DFT results

| crystal | symmetry | case | method | remark | result | measured |
|---|---|---|---|---|---|---|
| VNbSe₂S₂ | P3m1 | - | rev-vdW-DF2 | - | N(E) within ~0.2 eV of EF 0.610 states/eV per atom; DOS spin polarization near EF -1.25 %; highest spin moment of any atom 0.733 μ_B | - |
| Nb₄Co₇Cu | P2/m | +1.5% [001] uniaxial strain | GGA-PBEsol | - | atomic volume 12.4 Å^3/atom | - |
| CaCuFe₄O₈ | R3m | - | GGA-PBE | - | density 4.919 g/cc; average nearest-neighbor distance 1.933 Å; a 5.820 Å; unit cell dimension c 15.71 Å; average Cu-site bond length (4 nearest neighbors) 1.992 Å | - |
| Hf₃TiB₄ | Cmmm | pressure: 3 GPa | SevenNet-l3i5 (machine-learned potential) | - | atomic volume 13.3 Å^3/atom | - |
| galena (PbS) | Fm3̄m | - | r²SCAN | without LO-TO splitting | top zone-centre optical mode 47 cm-1 | highest zone-centre phonon = 65 cm⁻¹ (at 300 K) |
| In₂GaAl₂P₅ | R3m | +3.6% [11̄00] uniaxial strain | HSE | - | calculated E_gap 1.71 eV | - |
| Ca₄PdO₆ | R3̄c | -1.2% biaxial strain parallel to (0001) | r²SCAN | - | orientationally averaged effective hole mass (harmonic average) 1.910 m₀; energy relative to the unstrained structure 2.852 meV per atom; average in-plane stress (tensile positive) -2.745 GPa | - |
| WMoS4 | P-3m1 | - | r²SCAN | doubtful: it includes the strain energy of another functional's geometry | E_form -0.96 eV per atom | - |